QSGW predicts that CaMg2N2 (No. 164) has a computed band gap of 4.47 eV. Experimentally, CaMg2N2 (P-3m1) has a band gap of 3.2 eV (trigonal P-3m1, powder, 300 K, diffuse reflectance).